GaNi2O6Sb (space group No. 146) by r²SCAN => formation energy -1.5 eV per atom
Y2CoCrO6 (space group R-3) by r2SCAN-L => largest spin moment on one atom 2.639 μB
Cs4NiPtSe4 (space group No. 8) by HSEsol => calculated band gap 2.0 eV
Al9Cu4Ni2 (space group No. 164) by r²SCAN => volume 14 Å³ per atom
Mg2VSb3 (space group Cmcm) by PBEsol => volume 26 Å³ per atom
Ga2Mn2Si (space group No. 164), -1% isotropic strain within the (0001) plane by r²SCAN (remark: doubtful) => volume 14 Å³ per atom
AgCl6LaRb2 (space group No. 225), (110) plane strained biaxially by +1.5%, remaining dimensions unchanged by HSE06@PBE => calculated band gap 4.9 eV
Ta2MoTe6 (space group C2/m) by vdW-DF2 => volume 31 Å³ per atom
C6H8Al2O4 (space group P-1) by rVV10 (remark: doubtful) => hole mass (harmonic mean over directions) 1.243 m_e
RbICl6 (space group R-3m) by LAK => calculated smallest direct gap 2.155 eV
CuAu-type IrNb, uniaxial strain ε = -1% along [001] by PBEsol => volume 15 Å³ per atom; vs expt.: unstrained IrNb (P4/mmm): volume 15.66 Å³/atom (diffraction)
CdMgTe2 (space group No. 38) by r²SCAN => electron effective mass 0.18 electron masses
In2TeSe (space group P63mc) by rev-vdW-DF2 => formation energy -0.4 eV per atom
Br4CuIn (space group No. 82) by HSE06 (remark: doubtful: two programs disagree under PBEsol) => calculated band gap 2.9 eV
As2CuU (space group No. 129) by r²SCAN => density of states within about 0.2 eV of the Fermi level 0.686 states/eV per atom, spin polarisation near the Fermi level 79.60 %, largest spin moment on one atom 2.244 μB
Ge6NbNi6 (space group No. 191) by PBEsol => density 8.778 g/cm³, mean distance to the nearest neighbour 2.440 Å, lattice constant a 4.992 Å, lattice constant c 7.720 Å, mean distance from the Nb site to its 20 nearest neighbours 3.017 Å
Co2Ag2Ir3 (space group Cm), +1.6% biaxial strain in the (001) plane by HISS => density of states within about 0.2 eV of the Fermi level 0.274 states/eV per atom, spin polarisation near the Fermi level 13.26 %, largest spin moment on one atom 2.316 μB
MnP-type palladium monosilicide by optB88-vdW => elastic Debye temperature 368.0 K
AgCdInSe3 (space group No. 8), Cm ordering, 57% unlike pairs by PBEsol => volume 28 Å³ per atom
C3Ga2V5 (space group No. 166) by PET-OMat-S (machine-learned potential) => elastic constant C44 147.6 GPa, Poisson's ratio (Hill average) 0.211, longitudinal speed of sound in a polycrystal 7.350 km/s, transverse speed of sound in a polycrystal 4.447 km/s, elastic Debye temperature 649.4 K
BeCdGe2P4 (space group No. 82) by PET-OMAD-S (machine-learned potential) (remark: without LO-TO splitting) => highest zone-center phonon 540 cm⁻¹
C2F6Hg2O6S2 (space group No. 2), at 1.5 GPa by r2SCAN+D4 (remark: doubtful) => electron effective mass 6.16 electron masses
SrMg2InGe (space group I4mm) by PET-OMat-S (machine-learned potential) => lowest optical phonon at the zone centre (negative if imaginary) 77.85 cm⁻¹
C8H8N18O8 (space group No. 2) by rVV10 (remark: doubtful) => electron effective mass 7.19 electron masses
AlIn3N4 (space group Amm2) by HSE06 => volume 15 Å³ per atom
BaLaN (space group P4/nmm) by r²SCAN => formation energy -0.9 eV per atom
TlGeTe3 (space group P21/m) by PBEsol => density of states within about 0.2 eV of the Fermi level 0.435 states/eV per atom
C4H12Cl2PtS2 (space group No. 14) by HSE06+D3 => lattice constant a 8.372 Å, lattice constant b 5.967 Å, lattice constant c 11.30 Å, density 2.644 g/cm³, mean distance to the nearest neighbour 1.328 Å, β of the conventional cell 119.7 °; vs expt.: a = 8.464 Å (single crystal, 295 K, single-crystal X-ray diffraction, on the paper's own axes)
CdCl6Na2Sn (space group No. 146) by r²SCAN => shear modulus (Hill average) 9.90 GPa, Young's modulus (Hill average) 26.74 GPa, elastic constant C11 41.84 GPa, elastic constant C12 23.46 GPa, elastic constant C13 24.44 GPa
AsCuGeSe (space group No. 160) by HSE06 => density of states within about 0.2 eV of the Fermi level 0.031 states/eV per atom
Fe5CoPd2Ni2 (space group P4/mmm), -2% biaxial strain in the (001) plane by r²SCAN => density of states within about 0.2 eV of the Fermi level 0.602 states/eV per atom, spin polarisation near the Fermi level -56.46 %, largest spin moment on one atom 3.178 μB, mean in-plane stress, positive in tension -3.778 GPa
SrMg3PbN4 (space group Cm), -1.5% uniaxial strain along [001] by r²SCAN => volume 15 Å³ per atom